Calculated properties

| Crystal | Space group | Theory | Volume [Å³ per atom] | experimental value |
|---|---|---|---|---|
| Co2VSn | Fm-3m, cubic | r2SCAN | 13.3 | volume 13.46 Å³/atom (diffraction) |
| CaBeTe2 | Fdd2, orthorhombic | r2SCAN | 28.3 | - |
| Na3Sr2SbO6 | C2/m, monoclinic | PBE0 | 14.5 | - |
| rock-salt YAs | Fm-3m, cubic | PBEsol | 23.7 | volume 24.21 Å³/atom (diffraction) |